Simulation summary

monoclinic ordered Hf₀.₅Zr₀.₅O₂ [No. 7] by r2SCAN meta-GGA (remark: without LO-TO splitting) → highest optical phonon frequency at Γ 734 cm⁻¹
B1 SrO by DFT-LDA (remark: without LO-TO splitting) → highest optical phonon frequency at Γ 232 cm⁻¹; vs observed: highest zone-centre phonon = 224 cm⁻¹
orthorhombic ordered LaZn₀.₅Cd₀.₅ [No. 25] by DFT (PBEsol) (remark: without LO-TO splitting) → highest optical phonon frequency at Γ 138 cm⁻¹
cubic NiRh₃Al₈ [No. 221] by DFT (PBEsol) (remark: without LO-TO splitting) → highest optical phonon frequency at Γ 343 cm⁻¹
monoclinic Sr₆S₅Se [No. 12], +1.5% biaxial strain parallel to (001) by HSE06 hybrid DFT (remark: without LO-TO splitting) → highest optical phonon frequency at Γ 233 cm⁻¹
NbTiSSe3 [P3m1] by r2SCAN+D3(BJ) (remark: without LO-TO splitting) → highest optical phonon frequency at Γ 367 cm⁻¹
cubic TiPdZnAl [No. 216] by HSE03+SOC (remark: without LO-TO splitting) → highest optical phonon frequency at Γ 259 cm⁻¹
hexagonal RbYTe₂ [No. 194] by DFT (PBEsol) (remark: without LO-TO splitting) → highest optical phonon frequency at Γ 190 cm⁻¹
trigonal Be₃CdZn₂Te₆ [No. 156] by DFT (PBEsol) (remark: without LO-TO splitting) → highest optical phonon frequency at Γ 484 cm⁻¹
A15 Fe [Pm-3n], +2.4% biaxial strain in the (001) plane by MACE-MPA-0 (machine-learned potential) (remark: without LO-TO splitting) → highest optical phonon frequency at Γ 281 cm⁻¹
rhombohedral BaB₂GeO₆ [No. 148] by MACE-MPA-0 (machine-learned potential) (remark: without LO-TO splitting) → highest optical phonon frequency at Γ 1170 cm⁻¹
CsCl-type CoSi [No. 221], under uniaxial strain of +0.5% in the [001] direction by PET-OMat-S (machine-learned potential) (remark: without LO-TO splitting) → highest optical phonon frequency at Γ 266 cm⁻¹; vs observed: unstrained CoSi (B20 cubic, P213): highest zone-centre phonon = 423.4 cm⁻¹ (single crystal, 40 K, inelastic neutron scattering)
monoclinic CsRbLi₂ZrSe₄ [No. 3] by DFT (PBEsol) (remark: without LO-TO splitting) → highest optical phonon frequency at Γ 407 cm⁻¹
rhombohedral Ba₂MgB₂O₆ [No. 166] by DFT (PBEsol) (remark: without LO-TO splitting) → highest optical phonon frequency at Γ 1220 cm⁻¹
BaPdSb [P-6m2] by DFT (PBEsol) (remark: without LO-TO splitting) → highest optical phonon frequency at Γ 188 cm⁻¹
hexagonal Ti₂Ge [No. 194], constrained to the Ti₂Sn lattice by DFT (PBEsol) (remark: without LO-TO splitting) → highest optical phonon frequency at Γ 250 cm⁻¹
L12 TiCo₃, +1.5% biaxial strain parallel to (001) by MACE-MPA-0 (machine-learned potential) (remark: without LO-TO splitting) → highest optical phonon frequency at Γ 280 cm⁻¹
orthorhombic GaAl₃Sb₃As [No. 25], -1.5% biaxial strain parallel to (100) by HSE06 hybrid DFT (remark: without LO-TO splitting) → highest optical phonon frequency at Γ 358 cm⁻¹
monoclinic Cs₅H₃F₂ [No. 12] by DFT (PBEsol) (remark: without LO-TO splitting) → highest optical phonon frequency at Γ 661 cm⁻¹
tetragonal Ba₂YO₄ [No. 139] by SevenNet-0 (machine-learned potential) (remark: without LO-TO splitting) → highest optical phonon frequency at Γ 467 cm⁻¹
trigonal HfNb₂Se₆ [No. 162] by r2SCAN+D3(BJ) (remark: without LO-TO splitting) → highest optical phonon frequency at Γ 278 cm⁻¹
tetragonal BaAu₂GaGe [No. 119], -1.5% biaxial strain parallel to (110) by DFT (PBEsol) (remark: without LO-TO splitting) → highest optical phonon frequency at Γ 178 cm⁻¹
BaPdP [P-6m2] by PET-OMat-S (machine-learned potential) (remark: without LO-TO splitting) → highest optical phonon frequency at Γ 258 cm⁻¹
cubic NbW [No. 227] by DFT (PBEsol) (remark: doubtful: differences from other cells or methods may come from unequal k-meshes, smearings or other settings; without LO-TO splitting) → highest optical phonon frequency at Γ 254 cm⁻¹
rhombohedral CsBaF₃ [No. 161] by PBE0+SOC (remark: without LO-TO splitting) → highest optical phonon frequency at Γ 369 cm⁻¹
trigonal MgTlBiCl₆ [No. 149], under biaxial strain of +2.4% in the (11-20) plane, other dimensions fixed by DFT (PBEsol) (remark: without LO-TO splitting) → highest optical phonon frequency at Γ 261 cm⁻¹
rocksalt BaO [No. 225], +0.5% biaxial strain parallel to (110) by r2SCAN meta-GGA (remark: without LO-TO splitting) → highest optical phonon frequency at Γ 106 cm⁻¹; vs observed: unstrained BaO (Fm-3m): highest zone-centre phonon = 146 cm⁻¹ (infrared TO mode)
trigonal MgCd₂S₂Te [No. 156], at 6 GPa by HISS (remark: without LO-TO splitting) → highest optical phonon frequency at Γ 346 cm⁻¹
KNaAl2Si2 [P4mm] by SevenNet-0 (machine-learned potential) (remark: without LO-TO splitting) → highest optical phonon frequency at Γ 306 cm⁻¹
K2Li2PtO4 [C2/m] by DFT (PBEsol) (remark: without LO-TO splitting) → highest optical phonon frequency at Γ 704 cm⁻¹
orthorhombic Pd₃Cu₅ [No. 65], +2.4% strain along the [001] axis, no transverse cell relaxation by SevenNet-0 (machine-learned potential) (remark: without LO-TO splitting) → highest optical phonon frequency at Γ 207 cm⁻¹
orthorhombic La₆Cu₃Ni [No. 38] by DFT (PBEsol) (remark: without LO-TO splitting) → highest optical phonon frequency at Γ 126 cm⁻¹